## Mg3CdZn4S8 (space group P3m1)
r2SCAN results
unit cell dimension a: 3.919 angstrom
unit-cell parameter c: 25.75 angstrom

## Mg5ZnN4 (space group Pmmn), As substituting for N (6-fold site), 1 in 16
r2SCAN results
unit cell dimension a: 6.853 angstrom
b: 7.133 angstrom
unit-cell parameter c: 5.194 angstrom
average distance from the impurity site to the 6 nearest atoms: 2.491 angstrom
lattice volume change on a per-atom basis: 4.557 %

## Al4 Ni1 Rh2 Ru1 (space group Amm2)
r2SCAN results
unit cell dimension a: 4.154 angstrom
b: 5.965 angstrom
unit-cell parameter c: 8.306 angstrom

## GdVO4 (space group I41/amd), Zr substituting for Gd, 1 in 6
PBEsol results
unit cell dimension a: 7.120 angstrom
unit-cell parameter c: 6.258 angstrom
average distance from the impurity site to the 8 nearest atoms: 2.248 angstrom
lattice volume change on a per-atom basis: -2.411 %

## perovskite SrSnO3 (space group Pnma)
PBEsol results
unit cell dimension a: 5.738 angstrom
b: 8.077 angstrom
unit-cell parameter c: 5.706 angstrom
observed: a = 5.707, b = 8.064, c = 5.707 Å (diffraction, on the paper's own axes)

## Pt2 Se4 Te2 V1 (space group C2/m), sulfur on the tellurium site, 1/6 substitution
r2SCAN+D3(BJ) results
unit cell dimension a: 6.374 angstrom
b: 11.13 angstrom
unit-cell parameter c: 5.691 angstrom
average distance from the impurity site to the 3 nearest atoms: 2.382 angstrom
lattice volume change on a per-atom basis: -0.795 %

## Bi2 O7 Sr2 (space group Imma), antimony on the bismuth site (site 1 of 2), 1/8 substitution
HSE06 results
unit cell dimension a: 7.735 angstrom
b: 10.73 angstrom
unit-cell parameter c: 7.855 angstrom
average distance from the impurity site to the 6 nearest atoms: 2.000 angstrom
lattice volume change on a per-atom basis: -1.184 %

## chalcopyrite ZnSiP2 (space group I-42d)
r2SCAN results
unit cell dimension a: 5.373 angstrom
unit-cell parameter c: 10.46 angstrom
observed: a = 5.399, c = 10.435 Å (chalcopyrite, single crystal, 298 K, mean of two crystals)

## Al4 Mg1 Y1 (space group P-3m1)
r2SCAN results
unit cell dimension a: 5.518 angstrom
unit-cell parameter c: 8.748 angstrom

## Si2 W1 Zr2 (space group P4/mbm)
r2SCAN results
unit cell dimension a: 6.698 angstrom
unit-cell parameter c: 3.795 angstrom

## In1 S2 Sc1 (space group R-3m)
r2SCAN results
unit cell dimension a: 3.757 angstrom
unit-cell parameter c: 22.30 angstrom

## As4 Ge1 Hg2 Sn1 (space group I-4), aluminum on the mercury site (site 1 of 2), 1/8 substitution
PBEsol results
unit cell dimension a: 6.018 angstrom
unit-cell parameter c: 11.70 angstrom
average distance from the impurity site to the 4 nearest atoms: 2.506 angstrom
lattice volume change on a per-atom basis: -0.514 %

## Co1 La1 Si3 (space group I4mm), strontium on the lanthanum site, 1/5 substitution
r2SCAN results
unit cell dimension a: 4.158 angstrom
unit-cell parameter c: 9.668 angstrom
average distance from the impurity site to the 17 nearest atoms: 3.190 angstrom
lattice volume change on a per-atom basis: -0.021 %

## C1 Ge4 Sn3 (space group P3m1)
r2SCAN results
unit cell dimension a: 4.049 angstrom
unit-cell parameter c: 13.53 angstrom

## Na2 O7 Te2 (space group Imma)
r2SCAN results
unit cell dimension a: 7.251 angstrom
b: 10.12 angstrom
unit-cell parameter c: 7.460 angstrom

## pyrite-type PdSe2
r2SCAN results
unit cell dimension a: 6.237 angstrom
density: 7.236 g/cm^3
mean nearest-neighbour (NN) spacing: 2.468 angstrom
minimum distance between any two atoms: 2.393 angstrom
observed: PdSe2 (distorted pyrite-type orthorhombic, Pbca): density 6.77 g/cm³

## Pt3CuAl6 (space group P3m1)
r2SCAN results
unit cell dimension a: 4.205 angstrom
unit-cell parameter c: 10.25 angstrom

## Mn1 Pt3 Si4 Y2 (space group P-4m2), magnesium on the manganese site, 1/4 substitution
r2SCAN results
unit cell dimension a: 4.111 angstrom
unit-cell parameter c: 10.20 angstrom
average distance from the impurity site to the 4 nearest atoms: 2.586 angstrom
lattice volume change on a per-atom basis: 3.481 %

## In5 Se6 (space group C2/m), cadmium on the indium site (site 2 of 3), 1/15 substitution
r2SCAN results
unit cell dimension a: 6.995 angstrom
b: 12.07 angstrom
unit-cell parameter c: 7.064 angstrom
average distance from the impurity site to the 6 nearest atoms: 2.845 angstrom
lattice volume change on a per-atom basis: -1.038 %

## Se2 Te1 Zn3 (space group I-4m2)
r2SCAN results
unit cell dimension a: 4.121 angstrom
unit-cell parameter c: 17.38 angstrom

## Ba1 O5 Si1 Zr1 (space group C2/c)
r2SCAN results
unit cell dimension a: 7.048 angstrom
b: 9.433 angstrom
unit-cell parameter c: 7.565 angstrom

## As2 Ca2 K1 Rb1 (space group P4mm)
HSE06 results
unit cell dimension a: 5.138 angstrom
unit-cell parameter c: 7.837 angstrom
density: 2.846 g/cm^3
mean nearest-neighbour (NN) spacing: 3.114 angstrom
mean bond length at the K site for 14-fold coordination: 3.975 angstrom

## Na1 O7 P2 Y1 (space group P21), lithium on the sodium site, 1/4 substitution
PBEsol results
unit cell dimension a: 7.080 angstrom
b: 5.281 angstrom
unit-cell parameter c: 8.703 angstrom
average distance from the impurity site to the 6 nearest atoms: 2.463 angstrom
lattice volume change on a per-atom basis: -1.358 %

## Au8 Pd3 (space group C2/m)
r2SCAN results
unit cell dimension a: 9.024 angstrom
b: 4.086 angstrom
unit-cell parameter c: 10.37 angstrom
density: 17.09 g/cm^3
mean nearest-neighbour (NN) spacing: 2.855 angstrom
interaxial angle β in the conventional cell: 105.5 deg